Simulation summary

With DD-r²SCANH, we obtain for the point defect S_Se in ordered Mg₀.₅Cd₀.₅Se [P4̄m2] (1/16 substitution) a calculated max. energy gap near EF of 3.153 eV and a calculated occupied-unoccupied gap of 3.153 eV.
In experiments on undoped BaZnOS (Cmcm), the optical gap is 3.9 eV (give or take 0.3, at an unstated temperature, by diffuse-reflectance spectroscopy). With DD-r²SCANH, we obtain for the neutral point defect Sᵢ in barium zinc oxysulfide [Pca2₁] (32-site supercell) a calculated max. energy gap near EF of 4.087 eV and a calculated occupied-unoccupied gap of 4.087 eV.
Calculations on P substituting for O (2-fold site) in SrV3O7 [Pmmn] (1 in 28) with N12 yield a calculated max. energy gap near EF of 0.406 eV and a calculated occupied-unoccupied gap of 0.406 eV.
With HSE12s, we obtain for the neutral point defect Vac_O (next to 1 Ga) in Sr₄RuGaO₈ [Cmmm] (28-site supercell) (remark: not the ground state; doubtful) a calculated max. energy gap near EF of 2.098 eV.